First-principles data

## Ta-Nb-Ru compound TaNb3Ru12 (Im-3m, no. 229)
r²SCAN results
calculated density: 11.97 g/cm³
mean nearest-neighbour distance: 2.734 Å
cell length a: 7.743 Å
average distance d_avg from Nb to the 12 nearest atoms: 2.739 Å
average distance d_avg from Ta to the 12 nearest atoms: 2.733 Å

## Ti8NbWN10 (Cmmm)
r²SCAN results
calculated density: 6.826 g/cm³
mean nearest-neighbour distance: 2.111 Å
cell length a: 4.276 Å
cell length b: 21.32 Å
c: 4.269 Å
average distance d_avg from Nb to the 6 nearest atoms: 2.151 Å

## rhombohedral Ba2BiSbO6
HSE results
calculated density: 7.451 g/cm³
mean nearest-neighbour distance: 2.180 Å
cell length a: 6.068 Å
c: 14.71 Å
average distance d_avg from Bi to the 6 nearest atoms: 2.317 Å
average distance d_avg from Sb to the 6 nearest atoms: 1.999 Å
observed: a = 6.059, c = 14.781 Å (diffraction)

## Co-Ni-Pd compound Co6NiPd (Pmm2, no. 25)
GGA-PBEsol results
calculated density: 9.798 g/cm³
mean nearest-neighbour distance: 2.434 Å
average distance d_avg from Ni to the 12 nearest atoms: 2.519 Å
average distance d_avg from Pd to the 12 nearest atoms: 2.533 Å

## Al7P4As3 (R3, no. 146)
r²SCAN results
calculated density: 2.971 g/cm³
mean nearest-neighbour distance: 2.389 Å
cell length a: 10.40 Å
c: 9.627 Å
average distance d_avg from As to the 4 nearest atoms: 2.447 Å

## vanadium manganese tin silicide V2MnSn3Si3 (C2, no. 5)
GGA-PBEsol results
calculated density: 7.096 g/cm³
mean nearest-neighbour distance: 2.638 Å
cell length a: 4.841 Å
cell length b: 8.446 Å
c: 6.836 Å
β (conventional cell): 90.42 deg

## Lu2Pt10AsP (I4/mmm, no. 139)
r²SCAN results
calculated density: 17.39 g/cm³
mean nearest-neighbour distance: 2.582 Å
cell length a: 5.705 Å
c: 14.12 Å
average distance d_avg from As to the 8 nearest atoms: 2.518 Å
average distance d_avg from P to the 8 nearest atoms: 2.469 Å

## Mg2NiTe3 (P6322)
GGA-PBEsol results
remark: not the ground state; doubtful
calculated density: 5.893 g/cm³
mean nearest-neighbour distance: 2.827 Å
cell length a: 7.101 Å
c: 6.326 Å
average distance d_avg from Mg to the 6 nearest atoms: 2.868 Å
average distance d_avg from Ni to the 6 nearest atoms: 2.807 Å

## AgLiCdSiSe3S (P1, no. 1)
r²SCAN results
calculated density: 4.567 g/cm³
mean nearest-neighbour distance: 2.333 Å
cell length a: 5.710 Å
cell length b: 5.731 Å
c: 7.048 Å
average distance d_avg from S to the 4 nearest atoms: 2.417 Å

## tungsten iron sulfide W3FeS4 (P-1, no. 2)
r²SCAN results
calculated density: 8.955 g/cm³
mean nearest-neighbour distance: 2.411 Å
cell length a: 6.496 Å
cell length b: 6.523 Å
c: 6.531 Å
average distance d_avg from W to the 9 nearest atoms: 2.575 Å

## zirconium titanium niobium antimonide ZrTi3Nb2Sb2 (I4mm, no. 107)
r²SCAN results
calculated density: 7.292 g/cm³
mean nearest-neighbour distance: 2.900 Å
cell length a: 4.996 Å
c: 12.12 Å
average distance d_avg from Ti to the 10 nearest atoms: 2.938 Å
average distance d_avg from Zr to the 10 nearest atoms: 2.960 Å

## In8TeSeS2 (Cm, no. 8)
r²SCAN results
calculated density: 6.071 g/cm³
mean nearest-neighbour distance: 2.849 Å
cell length a: 12.74 Å
cell length b: 4.139 Å
c: 12.34 Å
β (conventional cell): 90.21 deg

## Al2InGaTeSeS2 (Pm, no. 6)
GGA-PBEsol results
calculated density: 3.930 g/cm³
mean nearest-neighbour distance: 2.407 Å
cell length a: 5.769 Å
cell length b: 3.842 Å
c: 9.707 Å
β (conventional cell): 90.01 deg

## Pt3Ir2Co (Cmmm)
r²SCAN results
calculated density: 19.86 g/cm³
mean nearest-neighbour distance: 2.694 Å
cell length a: 3.846 Å
cell length b: 11.54 Å
c: 7.755 Å
average distance d_avg from Co to the 12 nearest atoms: 2.701 Å

## Fe-Co-Ni compound Fe3CoNi12 (Amm2, no. 38)
r²SCAN results
calculated density: 8.956 g/cm³
mean nearest-neighbour distance: 2.459 Å
cell length a: 4.961 Å
cell length b: 4.962 Å
c: 14.02 Å
average distance d_avg from Co to the 12 nearest atoms: 2.472 Å

## Hf-Zr-Ir-Ni compound Hf3ZrIr4Ni4 (Cm, no. 8)
r²SCAN results
calculated density: 14.41 g/cm³
mean nearest-neighbour distance: 2.593 Å
cell length a: 8.364 Å
cell length b: 9.997 Å
c: 4.955 Å
β (conventional cell): 115.0 deg

## MgGa2S2Te2 (P1, no. 1)
r²SCAN results
calculated density: 4.190 g/cm³
mean nearest-neighbour distance: 2.417 Å
cell length a: 5.795 Å
cell length b: 5.980 Å
c: 6.756 Å
average distance d_avg from S to the 3 nearest atoms: 2.363 Å

## Ge3Si4C3 (Cm, no. 8)
r²SCAN results
calculated density: 4.258 g/cm³
mean nearest-neighbour distance: 2.014 Å
cell length a: 18.37 Å
cell length b: 3.350 Å
c: 4.805 Å
β (conventional cell): 105.0 deg

## Ba2Ga2SnGeSb6 (Pm, no. 6)
r²SCAN results
calculated density: 5.616 g/cm³
mean nearest-neighbour distance: 2.877 Å
cell length a: 9.281 Å
cell length b: 4.452 Å
c: 9.632 Å
β (conventional cell): 97.00 deg

## FeCu3Sb4Te4 (Pm, no. 6)
GGA-PBEsol results
remark: not the ground state
calculated density: 6.247 g/cm³
mean nearest-neighbour distance: 2.507 Å
cell length a: 6.042 Å
cell length b: 4.262 Å
c: 12.84 Å
β (conventional cell): 90.09 deg

## La-Y-Ni compound LaYNi7 (R3m, no. 160)
r²SCAN results
calculated density: 8.266 g/cm³
mean nearest-neighbour distance: 2.521 Å
cell length a: 4.945 Å
c: 36.35 Å
average distance d_avg from Y to the 16 nearest atoms: 3.029 Å
average distance d_avg from La to the 16 nearest atoms: 3.041 Å

## Cs4La4Bi4SeS (Cmmm, no. 65)
r²SCAN results
calculated density: 5.330 g/cm³
mean nearest-neighbour distance: 3.249 Å
cell length a: 8.042 Å
cell length b: 19.60 Å
c: 8.042 Å
average distance d_avg from S to the 4 nearest atoms: 2.803 Å

## Ga4Ge2SeS (I-4, no. 82)
GGA-PBEsol results
calculated density: 4.822 g/cm³
mean nearest-neighbour distance: 2.443 Å
cell length a: 5.668 Å
c: 11.47 Å
average distance d_avg from S to the 4 nearest atoms: 2.460 Å
average distance d_avg from Se to the 4 nearest atoms: 2.547 Å

## orthorhombic silver gallium selenide
HSE results
calculated density: 5.525 g/cm³
mean nearest-neighbour distance: 2.474 Å
cell length a: 7.022 Å
cell length b: 8.442 Å
c: 6.805 Å
average distance d_avg from Se to the 4 nearest atoms: 2.546 Å
observed: AgGaSe2 (Pna21): a = 6.824, b = 8.346, c = 6.669 Å (nanostructure, powder XRD, on the paper's own axes); AgGaSe2 (chalcopyrite, I-42d): density 5.84 g/cm³ (X-ray)

## Ir-Rh-Pt-Al compound Ir5RhPt2Al8 (Fmmm, no. 69)
r²SCAN results
calculated density: 12.68 g/cm³
mean nearest-neighbour distance: 2.595 Å
average distance d_avg from Rh to the 14 nearest atoms: 2.780 Å
average distance d_avg from Ir to the 14 nearest atoms: 2.787 Å

## vanadium disulfide (R3m, no. 160)
r2SCAN+D3(BJ) results
calculated density: 3.667 g/cm³
mean nearest-neighbour distance: 2.351 Å
average distance d_avg from V to the 6 nearest atoms: 2.352 Å

## Zr-Zn-Cd-Pb compound Zr10ZnCdPb6 (P-31m, no. 162)
r²SCAN results
calculated density: 9.603 g/cm³
mean nearest-neighbour distance: 2.911 Å
cell length a: 8.819 Å
c: 5.990 Å
average distance d_avg from Cd to the 8 nearest atoms: 2.899 Å
average distance d_avg from Zn to the 8 nearest atoms: 2.838 Å

## KNa7O4 (P3m1)
GGA-PBEsol results
calculated density: 1.891 g/cm³
mean nearest-neighbour distance: 2.308 Å
cell length a: 7.371 Å
average distance d_avg from Na to the 3 nearest atoms: 2.292 Å
average distance d_avg from K to the 3 nearest atoms: 2.593 Å

## Mg4TeSe3 (Pm-3m, no. 221)
HSE results
calculated density: 4.393 g/cm³
mean nearest-neighbour distance: 2.794 Å
cell length a: 5.588 Å
average distance d_avg from Se to the 6 nearest atoms: 2.794 Å
average distance d_avg from Te to the 6 nearest atoms: 2.794 Å

## Ba3SrMg2S4Br4 (Amm2)
HSE results
calculated density: 4.102 g/cm³
mean nearest-neighbour distance: 2.814 Å
cell length a: 6.997 Å
cell length b: 6.995 Å
c: 16.47 Å
average distance d_avg from Ba to the 14 nearest atoms: 3.619 Å

## Ru-Co compound Ru4Co5 (I4/mmm, no. 139)
GGA-PBEsol results
calculated density: 11.18 g/cm³
mean nearest-neighbour distance: 2.501 Å
cell length a: 7.588 Å
c: 3.607 Å
average distance d_avg from Co to the 12 nearest atoms: 2.527 Å

## Cu-Ni-In-Sn compound Cu4Ni2InSn (Imma, no. 74)
r²SCAN results
calculated density: 9.352 g/cm³
mean nearest-neighbour distance: 2.586 Å
cell length a: 5.588 Å
cell length b: 5.594 Å
c: 13.75 Å
average distance d_avg from Sn to the 12 nearest atoms: 2.671 Å